crystal & symmetry & system & method & remark & ionization potential [eV] & measured \\
\hline
Hf3TeSe2S3 & - & sheet & DFT-PBEsol & - & 5.52 & - \\
AlPO4 & P21 & (001) surface, 9.0 Å film & DFT-HSE06 & - & 9.08 & - \\
rhombohedral potassium bismuth sulfide(11$\bar{2}$0) slab & R$\bar{3}$m, #166 & 8.2 Å thick & HSE06@PBE & - & 4.87 & - \\
YAlO3 & R-3c & (11-20) surface, 10.6 Å film & PBE0@PBE & - & 8.13 & - \\
tetragonal stannous oxide & - & atomically thin sheet, 2 layers thick & DFT (LDA) & - & 4.80 & SnO (P4/nmm): ionisation energy 4.65 eV (film, p-type, measured in air, photoelectron spectroscopy in air) \\
titania-II(001) slab & Pbcn, #60 & 4.9 Å thick & LDA+U & - & 7.06 & TiO2 (P42/mnm): ionisation energy 7.36 eV (single crystal, (001) face, photoelectron spectroscopy) \\
trigonal stannic oxide(10$\bar{1}$0) slab & P3$_{1}$21, #152 & 10.6 Å thick & DFT-r2SCAN & - & 8.04 & SnO2 (P42/mnm): ionisation energy 8.6 eV \\
HfZrO4 & I41/a & (110) surface, 5.4 Å film & DFT (LDA) & - & 5.74 & - \\
monoclinic BiSb$_{3}$Te$_{6}$ & Pm, #6 & atomically thin sheet, 2 layers thick & HSE06+D3(BJ) & - & 4.91 & - \\
MgSbS$_{3}$ & - & atomically thin sheet & PBE0@PBE & - & 7.30 & - \\
wurtzite aluminum antimonide(10$\bar{1}$0) slab & - & 7.5 Å thick & DFT-PBEsol & - & 4.94 & AlSb (phase not stated): ionisation energy 5.22 eV (photothreshold) \\
rhombohedral ordered ZnSe$_{0.5}$Te$_{0.5}$(11$\bar{2}$0) slab & R3m, #160 & 6.2 Å thick & DFT-r2SCAN & - & 5.67 & - \\
o-hafnium dioxide(100) slab & Pca2$_{1}$, #29 & 5.2 Å thick & DFT-PBEsol & - & 7.42 & - \\
rhombohedral RbO$_{3}$Br(11$\bar{2}$0) slab & R3m, #160 & 12.3 Å thick & DFT-PBEsol & - & 6.61 & - \\
SnGeSi & Cm & (010) surface, 4.2 Å film, hydrogen-capped & DFT-PBE & - & 4.99 & - \\
W2Se3Te & C2/m & sheet, 1 layer & HSE06@PBE & doubtful & 4.94 & - \\
rhombohedral ordered CdS$_{0.25}$Se$_{0.25}$Te$_{0.5}$(11$\bar{2}$0) slab & R3m, #160 & 6.6 Å thick & DFT-HSE06 & - & 6.00 & - \\
ordered Hf$_{0.5}$Zr$_{0.5}$Se$_{2}$ & - & atomically thin sheet & DFT-PBE & - & 5.60 & - \\
indium(III) antimonide-I(110) slab & - & 7.0 Å thick & DFT (LDA) & - & 4.82 & ionisation energy 4.77 eV (single crystal, (110) face, 300 K, p-type, 5e14 cm-3, photoelectric emission) \\
RbAlO2 & Pna21 & (010) surface, 8.0 Å film & DFT-PBE & - & 4.55 & - \\
trigonal GaBP$_{2}$(11$\bar{2}$0) slab & P3m1, #156 & 5.2 Å thick & DFT-PBEsol & - & 5.34 & - \\
hexagonal boron nitride & P$\bar{6}$m2, #187 & atomically thin sheet, 3 layers thick & DFT-HSE06 & - & 6.54 & - \\
InSbTe$_{3}$ & - & atomically thin sheet & PBE0@PBE & doubtful & 5.30 & - \\
TlTaS3 & Pnma & (010) surface, 5.2 Å film & rev-vdW-DF2 & - & 6.32 & - \\
rock-salt scandium mononitride(001) slab & Fm$\bar{3}$m, #225 & 6.7 Å thick & DFT-PBE & - & 3.51 & - \\
trigonal Ga$_{3}$PAsSb(11$\bar{2}$0) slab & P3m1, #156 & 4.1 Å thick & DFT-PBEsol & - & 5.19 & - \\
ordered PbPtS$_{1.5}$Se$_{2.5}$ & - & atomically thin sheet & HSE03 & doubtful & 6.20 & - \\
rhombohedral cesium hexafluoroarsenate(11$\bar{2}$0) slab & R$\bar{3}$, #148 & 7.4 Å thick & DFT-PBE & - & 9.21 & - \\
vacancy-ordered double perovskite cesium hexachlorostannate(IV) & Fm$\bar{3}$m, #225 & (110) facet, 3.7 Å thick & HSE06@PBE & - & 7.99 & - \\
orthorhombic ordered Ga$_{0.5}$Al$_{0.5}$N(100) slab & Pmn2$_{1}$, #31 & 7.9 Å thick & PBE+D3(BJ) & - & 5.78 & - \\
trigonal platinum(IV) sulfide & P$\bar{3}$m1, #164 & atomically thin sheet, 3 layers thick & rev-vdW-DF2 & - & 5.49 & - \\
PbFCl-type SrFCl(100) slab & - & 10.4 Å thick & vdW-DF2 & - & 6.66 & - \\